GePdZr (Pnma) by r2SCAN meta-GGA => a-axis lattice constant 6.712 Å, length of lattice vector b 3.960 Å, lattice constant c 7.737 Å; vs observed: a = 6.677, b = 3.954, c = 7.702 Å (quoted from experiment, on the paper's own axes)